{"compound": "SrBe2PAs", "space_group": "I4mm", "method": "PET-OMAD-S (machine-learned potential)", "formation energy [eV per atom]": -0.69}
{"compound": "Al2Ni2Ba", "space_group": "C2/m", "method": "optB86b-vdW", "formation energy [eV per atom]": -0.32}
{"compound": "Ga2Cu2Zr", "space_group": "I4/mmm", "method": "LDA", "formation energy [eV per atom]": -0.37}
{"compound": "LaBaF5", "space_group": "C2/c", "method": "SevenNet-l3i5 (machine-learned potential)", "formation energy [eV per atom]": -4.10}
{"compound": "Na2BaSrAs2", "space_group": "P-4m2", "method": "r2SCAN", "formation energy [eV per atom]": -1.03}
{"compound": "ScSrBaAsO6", "space_group": "F-43m", "method": "MS-B86bl", "formation energy [eV per atom]": -2.51}
{"compound": "IrKSe2", "space_group": "P-3m1", "method": "MACE-MPA-0 (machine-learned potential)", "formation energy [eV per atom]": -0.63}
{"compound": "NiMnP4", "space_group": "P2/m", "method": "PBEsol", "formation energy [eV per atom]": -0.58}
{"compound": "LaGdCo6B4", "space_group": "P6/mmm", "method": "BEEF-vdW", "formation energy [eV per atom]": -0.38}
{"compound": "RhV", "space_group": "Cmmm", "method": "r2SCAN", "formation energy [eV per atom]": -0.44}
{"compound": "SbSeI", "space_group": "P63mc", "method": "HSE06+D3(BJ)", "formation energy [eV per atom]": -0.46, "expt.": "SbSeI (Pnma): formation enthalpy = -77.31 kJ/mol (powder, 298 K, electromotive force)"}
{"compound": "GaSe", "space_group": "P6_3/mmc", "method": "PET-OMat-S (machine-learned potential)", "remark": "doubtful: it includes the strain energy of another functional's geometry", "formation energy [eV per atom]": -0.30, "expt.": "GaSe (phase not stated): formation enthalpy = -145 kJ/mol (single crystal, 298.15 K, combustion and synthesis calorimetry)"}
{"compound": "Zr2Ta", "space_group": "P6/mmm", "method": "LDA", "formation energy [eV per atom]": 0.14}
{"compound": "ordered Zr0.5Ti0.5Se1.5S1.5", "space_group": "Pm", "method": "optB88-vdW", "formation energy [eV per atom]": -1.18}
{"compound": "SrLuAgSe3", "space_group": "C2/m", "method": "optB88-vdW", "remark": "doubtful: it includes the strain energy of another functional's geometry", "formation energy [eV per atom]": -1.53}
{"compound": "RuPd5Ta2Si4", "space_group": "I4/mmm", "method": "PBEsol", "formation energy [eV per atom]": -0.39}
{"compound": "AgH2N", "space_group": "P-42_1m", "method": "RPA@r2SCAN", "formation energy [eV per atom]": 0.29}
{"compound": "GaB3Sb4", "space_group": "Pmm2", "method": "SevenNet-l3i5 (machine-learned potential)", "formation energy [eV per atom]": 0.31}
{"compound": "AlLuCdSe3Te", "space_group": "P1", "method": "r2SCAN+rVV10+SOC", "remark": "doubtful: it includes the strain energy of another functional's geometry", "formation energy [eV per atom]": -1.05}
{"compound": "Ni3Sc5", "space_group": "P4/mmm", "method": "HSE06", "formation energy [eV per atom]": -0.37}
{"compound": "ZnCa2Ba", "space_group": "P4/mmm", "method": "r2SCAN", "formation energy [eV per atom]": -0.08}
{"compound": "Sc2MgO", "space_group": "R-3m", "method": "MS2", "formation energy [eV per atom]": -1.55}
{"compound": "ZnBeS2", "space_group": "P-4m2", "method": "rSCAN", "formation energy [eV per atom]": -1.08}
{"compound": "InB4Sb5", "space_group": "Imm2", "method": "r2SCAN", "formation energy [eV per atom]": 0.35}